NbZr2O6 in Immm, at 4 GPa; GGA-PBEsol; volume 10.4 Å³/atom
ordered ZnSe0.25S0.75 in P-43m, at 5 GPa; SevenNet-0+D3(BJ) (machine-learned potential); volume 19.1 Å³/atom
B2 TiPt, at 9 GPa; GGA-PBE; volume 15.3 Å³/atom [lab value: TiPt (Pm-3m) at ambient pressure: volume 16.26 Å³/atom (diffraction)]
Cu2O in Pn-3m, +2.4% biaxial strain in the (111) plane; GGA-PBEsol; volume 12.8 Å³/atom [lab value: unstrained Cu2O (Pn-3m): volume 12.97 Å³/atom (diffraction)]
Na2LiAg2F5 in Imm2, at 3 GPa; PET-OMat-S (machine-learned potential); volume 12.8 Å³/atom
Hf3Mo2CrN6 in P3m1; SevenNet-l3i5 (machine-learned potential) (remark: not the ground state); volume 10.8 Å³/atom
ordered Nb0.5Ta0.5W in P2/m; GGA-PBE; volume 17.0 Å³/atom
Co2SiO4 in Fd-3m, +0.5% biaxial strain in the (001) plane; GGA-PBE; volume 9.7 Å³/atom [lab value: unstrained Co2SiO4 (Pnma): volume 10.62 Å³/atom (diffraction)]
ordered Ge1.5Si1.5N4 in R3, +1% uniaxial strain along [0001]; PET-OMAD-S (machine-learned potential); volume 10.5 Å³/atom
ordered Hf0.5Zr0.5 in P-6m2; PET-OMAD-S (machine-learned potential); volume 22.1 Å³/atom
bismuth niobate in Cmmm; GGA-PBEsol; volume 14.0 Å³/atom [lab value: BiNbO4 (P-1): volume 13.55 Å³/atom (diffraction)]
ordered PdNi3Ge3.5Si0.5 in Pm, -1% biaxial strain in the (001) plane; GGA-PBEsol; volume 13.5 Å³/atom
LiInCl4 in R-3m, at 6 GPa; PET-OMAD-S (machine-learned potential); volume 19.2 Å³/atom
Ni3Pd3Sb2 in I-4m2; MACE-MPA-0 (machine-learned potential); volume 14.9 Å³/atom
B1 zinc oxide; rigid-ion Morse (force field); volume 9.1 Å³/atom [lab value: ZnO (P63mc): volume 11.90 Å³/atom (298 K, diffraction)]
scheelite-type samarium arsenate, -1.2% uniaxial strain along [100]; MACE-MPA-0 (machine-learned potential); volume 12.7 Å³/atom
LaFe3CoB in P6/mmm; GGA-PBE; volume 13.6 Å³/atom
rutile tungsten dioxide in P42/mnm, +0.8% biaxial strain in the (001) plane; GGA-PBE; volume 11.4 Å³/atom [lab value: unstrained WO2 (P21/c): volume 11.09 Å³/atom (diffraction)]
Ga3As2Sb in P2/m; r²SCAN; volume 20.5 Å³/atom
ordered LuTa0.5Nb0.5O4 in P2; GGA-PBEsol; volume 11.7 Å³/atom
CoNi3Cu8 in Pm-3m; GGA-PBE; volume 13.9 Å³/atom
Pb2Mo3C3Sn2 in P3m1; rev-vdW-DF2; volume 19.3 Å³/atom
ordered In0.5Ga0.5S in P-6m2; PBE+D3(BJ); volume 23.7 Å³/atom
IrPt7Si8 in Pm; MACE-MPA-0 (machine-learned potential); volume 15.1 Å³/atom
ordered Zn0.5Cd0.5Se0.25Te0.75 in C2; r²SCAN; volume 30.1 Å³/atom
hafnium nitride in P63mc; GGA-PBEsol; volume 14.4 Å³/atom [lab value: HfN (Fm-3m): volume 11.53 Å³/atom (diffraction)]
monoclinic Nb6C5 in C2/m; PET-OMat-S (machine-learned potential); volume 12.4 Å³/atom [lab value: volume 12.00 Å³/atom (diffraction)]
dhcp palladium in P63/mmc, +2% biaxial strain in the (0001) plane; MEAM (force field); volume 15.0 Å³/atom [lab value: unstrained Pd (Fm-3m): volume 14.71 Å³/atom (diffraction)]
ordered W0.75Mo0.25 in R-3m, +3.6% biaxial strain in the (11-20) plane; GGA-PBE; volume 16.7 Å³/atom
GeSbSe in Pnna, +1.5% biaxial strain in the (001) plane; PET-OMAD-S+D3(BJ) (machine-learned potential); volume 26.7 Å³/atom
TiSiO4 in P63mc; LDA+U; volume 20.6 Å³/atom
KLaRu2O6 in Amm2, +4.5% biaxial strain in the (001) plane; GGA-PBEsol; volume 12.5 Å³/atom